- Na$_{3}$VAs$_{2}$Cl$_{2}$ in Fmm2: PET-OMat-S (machine-learned potential) cell volume per atom 30 Å^3/atom
- Ag$_{3}$Bi$_{2}$PSe$_{6}$ in P$\bar{3}$m1: DFT-r2SCAN cell volume per atom 23 Å^3/atom
- TiFe$_{3}$Co$_{2}$ in Cmmm, (010) in-plane biaxial strain of -1%: EAM (force field) cell volume per atom 12 Å^3/atom
- In5P3As2 in Cm, +2.4% uniaxial strain along [010]: DFT-r2SCAN cell volume per atom 27 Å^3/atom
- Pb$_{2}$HfZrO$_{6}$ in I4mm, (110) in-plane biaxial strain of -2%: DFT-r2SCAN cell volume per atom 14 Å^3/atom
- MgZnSe2 in P3m1, P3m1 order with 25% unlike pairs: MACE-MPA-0+D3(BJ) (machine-learned potential) cell volume per atom 24 Å^3/atom
- zinc-blende GaAs in F-43m: DFT-r2SCAN cell volume per atom 23 Å^3/atom; vs experimental value: volume = 22.59 Å³/atom (diffraction)
- TiSnS$_{2}$Se$_{2}$ in P3m1, (0001) in-plane biaxial strain of -2%: PBE+D3(BJ) cell volume per atom 21 Å^3/atom
- La$_{2}$CoO$_{4}$ in I4/mmm, (001) in-plane biaxial strain of -1.2%: DFT-PBEsol cell volume per atom 13 Å^3/atom; vs experimental value: unstrained La2CoO4 (Cmce): volume = 13.50 Å³/atom (diffraction)
- Ca3MgF8 in Cmmm, -3% biaxial strain in the (010) plane: PET-MAD-S 1.6+D3(BJ) (machine-learned potential) cell volume per atom 12 Å^3/atom
- AlGaPAs in Pmc2$_{1}$, at 1.5 GPa: GFN1-xTB (tight binding) cell volume per atom 22 Å^3/atom
- TaWMo2Se8 in Pmm2: GFN1-xTB (tight binding) cell volume per atom 19 Å^3/atom